With TPSS, we obtain for TaMoNiAl (F-43m) (+0.75% [001] uniaxial strain) a density of states within about 0.2 eV of the Fermi level of 0.469 states/eV per atom, a mean Fermi velocity of 2.260 10⁵ m/s, an energy relative to the unstrained cell of 0.450 meV/atom and a uniaxial stress, positive in tension of 1.389 GPa. Calculations on HgZn4SeTe4 (Cm) (at p = 3 GPa) with Stillinger-Weber (force field) yield a volume of 26.9 Å³/atom. With GGA-PBEsol, we obtain for Cu3Ni3Cd2 (Pmmm) a lowest optical phonon at the zone centre (negative if imaginary) of 96.37 cm⁻¹. Calculations on YPt2Sn (P63/mmc) with GGA-PBEsol yield a volume of 19.7 Å³/atom. Calculations on In2Zr2Se3S3 (Pm) with GGA-PBEsol yield a bulk modulus of 27 GPa. With HSE, we obtain for TiFeNiAl (F-43m) (remark: doubtful: it includes the strain energy of another functional's geometry) an energy of formation of -0.41 eV/atom. Calculations on Y2BiO2 (I4/mmm) (+2.4% [100] uniaxial strain) with LDA yield a density of states within about 0.2 eV of the Fermi level of 0.120 states/eV per atom and a uniaxial stress, positive in tension of 2.126 GPa. Calculations on C6H12N2O4 (P-1) (at p = 1 GPa) with r2SCAN+D3(BJ) yield a volume of 7.6 Å³/atom. When C6H12N2O4 (P-1) at ambient pressure is measured, the volume is 8.17 Å³/atom (120 K, diffraction). Calculations on Y2Ni3MnGe4 (P-4m2) (-1.6% biaxial strain in the (001) plane) with r²SCAN yield a strain normal to the (001) plane of 1.657 %. With PET-OMAD-S (machine-learned potential), we obtain for TiMo2Si2C5 (P3m1) a lowest optical phonon at the zone centre (negative if imaginary) of 49.71 cm⁻¹. Calculations on CuSiBiS (R3m) with GGA-PBEsol (remark: without LO-TO splitting) yield a top optical phonon of 508 cm-1. Calculations on IrCo3Ag (R3m) with SevenNet-l3i5 (machine-learned potential) yield a bulk modulus of 188 GPa. Calculations on monoclinic Cr3Te4 with GGA-PBEsol yield a mean distance from the Cr site to its first shell of neighbours of 2.713 Å. Calculations on CsIBr6 (P-1) (initialized in the P1 phase) with r²SCAN yield an energy relative to the P-1 structure of -0.01 meV/atom. With HSE, we obtain for Yb2AgAuIn4 (Amm2) (+3% uniaxial strain along [010]) a density of states within about 0.2 eV of the Fermi level of 0.254 states/eV per atom. Calculations on Au6In2Ag (C2/m) with GGA-PBEsol (remark: without LO-TO splitting) yield a top optical phonon of 140 cm-1. With AM05, we obtain for In4AsSb3 (Pmm2) a calculated band gap of 0.00 eV. Calculations on Bi4STe5 (Cm) with r2SCAN+D3(BJ) yield a lattice constant a of 20.89 Å, a lattice constant b of 4.332 Å, a lattice constant c of 7.489 Å, a density of 7.436 g/cm³, a mean distance to the nearest neighbour of 2.989 Å and a β of the conventional cell of 97.04 °. Calculations on HgS (P63/mmc) with vdW-DF3-opt1 yield an energy of formation of -0.03 eV/atom. Experiment gives HgS (α (cinnabar), P3121) a formation enthalpy of -58.2 kJ/mol (298 K). With r²SCAN, we obtain for H-type La2Si2O7 a lattice constant a of 6.820 Å, a lattice constant b of 6.875 Å, a lattice constant c of 12.52 Å, a density of 5.090 g/cm³, a mean distance to the nearest neighbour of 1.765 Å and a shortest distance from O to its first shell of neighbours of 1.599 Å. Experimentally, La2Si2O7 (P-1) has a = 6.811, b = 6.866, c = 12.502 Å (single crystal, single-crystal diffraction, on the paper's own axes). Experimentally, La2Si2O7 (type G (pseudo-orthorhombic, P21/n), P21/c) has a density of 4.61 g/cm³ (powder, 293 K, pycnometer). With LDA, we obtain for CI2Se4 (Pna21) (at 2 GPa) a hole mass (harmonic mean over directions) of 1.684 m_e. With SevenNet-0 (machine-learned potential), we obtain for PdNi7Ge4 (P-3m1) (remark: without LO-TO splitting) a top optical phonon of 257 cm-1. Calculations on Ta6Nb6PdPt3 (R3) with GGA-PBEsol yield a volume of 16.9 Å³/atom. With rVV10, we obtain for AuAlF5 (P4/n) a lowest optical phonon at the zone centre (negative if imaginary) of 21.87 cm⁻¹. Calculations on CaPbTe2 (P4/mmm) (cell parameters taken from CaSnTe2) with HSE yield an elastic constant C44 of 14.68 GPa, a Poisson's ratio (Hill average) of 0.267, a longitudinal speed of sound in a polycrystal of 3.599 km/s, a transverse speed of sound in a polycrystal of 2.029 km/s and an elastic Debye temperature of 210.7 K. With HSE, we obtain for ZrMoVN3 (Imm2) a calculated band gap of 0.00 eV. Calculations on Pd4CoNiIn6 (I4/mmm) with r2SCAN+rVV10 yield a net moment of 0.13 μB/atom. With HSE, we obtain for Ca4Zn2N2BiSb (P4/mmm) (ordered P4/mmm structure with 0% unlike-atom pairs) a calculated band gap of 0.00 eV. Calculations on Zr4ZnCdC (P-1) with HSE yield a density of states within about 0.4 eV of the Fermi level of 0.531 states/eV per atom. With rev-vdW-DF2, we obtain for AlB4N2P3 (R3m) a volume of 10.6 Å³/atom. With GGA-PBEsol, we obtain for Cu2CdIn2Se5 (Cm) a lowest optical phonon at the zone centre (negative if imaginary) of 35.79 cm⁻¹. Calculations on Al4GaNP4 (Imm2) (+2% [001] uniaxial strain, lateral dimensions fixed) with LDA yield a hole mass (harmonic mean over directions) of 0.414 m_e.